According to r2SCAN+rVV10, MnNBr in P-6m2 (remark: not the ground state) has an atomic volume of 19 Å³ per atom.
According to RPBE, FeRhNi2 in P3m1 has an atomic volume of 13 Å³ per atom.
According to rigid-ion Morse (force field), Mg4TiSiO8 in P3m1 has an atomic volume of 11 Å³ per atom.
At the CHGNet 0.3.0+D3(BJ) (machine-learned potential) level, ordered In0.5Al0.5P in P3m1 (-0.5% biaxial strain in the (0001) plane) shows an atomic volume of 22 Å³ per atom.
At the GFN1-xTB (tight binding) level, TiS2 in P-3m1 (-1.5% biaxial strain in the (0001) plane) (remark: doubtful: it relaxed to a cell whose proportions differ from the given one's by over 8%) shows an atomic volume of 17 Å³ per atom. As measured, unstrained TiS2 (P-3m1) has a volume of 19.14 Å³/atom (diffraction).
At the PET-OMat-S (machine-learned potential) level, Ta6ZrC7 in R-3m (+1.5% biaxial strain in the (0001) plane) shows an atomic volume of 12 Å³ per atom.
According to PBEsol, Mn2NCl in P3m1 (no spin) has an atomic volume of 12 Å³ per atom.
According to PET-OMat-S (machine-learned potential), SnHfPb2O6 in Pmm2 (-1% biaxial strain in the (010) plane) has an atomic volume of 14 Å³ per atom.
According to r2SCAN, YScInN3 in I4mm (+1% biaxial strain in the (100) plane) has an atomic volume of 13 Å³ per atom.
At the MACE-MPA-0 (machine-learned potential) level, CsI in Fm-3m (+1.5% biaxial strain in the (001) plane) shows an atomic volume of 59 Å³ per atom. When unstrained CsI (Pm-3m) is measured, the volume is 47.62 Å³/atom (diffraction).
At the LDA level, rock-salt LiCl in Fm-3m (+1% biaxial strain in the (111) plane) shows an atomic volume of 16 Å³ per atom. Measurements on unstrained LiCl (Fm-3m) find a volume of 17.00 Å³/atom (diffraction).
At the PET-OMat-S (machine-learned potential) level, ordered TiSi0.75Ge0.25 in P2/m shows an atomic volume of 15 Å³ per atom.
At the vdW-DF-C09 level, TiWO4 in I-4m2 shows an atomic volume of 11 Å³ per atom.
At the WC level, Ni6ScAsP3 in P-6m2 (+2.4% uniaxial strain along [0001]) shows an atomic volume of 12 Å³ per atom.
At the PET-OMat-S (machine-learned potential) level, Ni6FeMn in P4/mmm (+0.5% biaxial strain in the (001) plane) shows an atomic volume of 11 Å³ per atom.
At the SevenNet-l3i5 (machine-learned potential) level, Pd6FeMn in Fm-3m shows an atomic volume of 15 Å³ per atom.
According to PBE+D3(BJ), ordered Ge0.5Si0.5C in R3m (at 3 GPa) has an atomic volume of 12 Å³ per atom.
According to PBEsol, Cu in Fm-3m has an atomic volume of 11 Å³ per atom. Experimentally, it has a volume of 11.79 Å³/atom (293 K, diffraction).
At the Tersoff (force field) level, GeSi2 in Cm (-1% uniaxial strain along [100]) shows an atomic volume of 21 Å³ per atom.
According to PBEsol, PtK2C2 in P-3m1 (-1% biaxial strain in the (0001) plane) has an atomic volume of 23 Å³ per atom.
At the LDA level, Zn2Hg2S3Se in Pm shows an atomic volume of 22 Å³ per atom.
According to rVV10, Pb4SSeTe2 in Pm has an atomic volume of 33 Å³ per atom.
At the SCAN level, ordered Si0.5Ge0.5 in P6_3/mmc shows an atomic volume of 18 Å³ per atom.
According to PBEsol, ordered Ba0.75Sr0.25Si2 in Cmmm has an atomic volume of 24 Å³ per atom.
At the PBE level, La2NCl3 in Ibam shows an atomic volume of 25 Å³ per atom.
According to MACE-MPA-0 (machine-learned potential), YPb2TaO6 in Pmm2 has an atomic volume of 16 Å³ per atom.
At the r2SCAN level, Ta3Ga in Pm-3n shows an atomic volume of 17 Å³ per atom.
At the PET-MAD-S 1.6+D3(BJ) (machine-learned potential) level, AlBN2 in R3m shows an atomic volume of 8 Å³ per atom.
According to PBE+U, MnRbOF3 in Pbam has an atomic volume of 16 Å³ per atom.
According to PET-OMat-S (machine-learned potential), Ti3SeS2 in P-6m2 has an atomic volume of 16 Å³ per atom.
According to PET-OMAD-S (machine-learned potential), AlBAs2 in R3m has an atomic volume of 18 Å³ per atom.
At the revPBE level, SnMg4SiO8 in P3m1 shows an atomic volume of 12 Å³ per atom.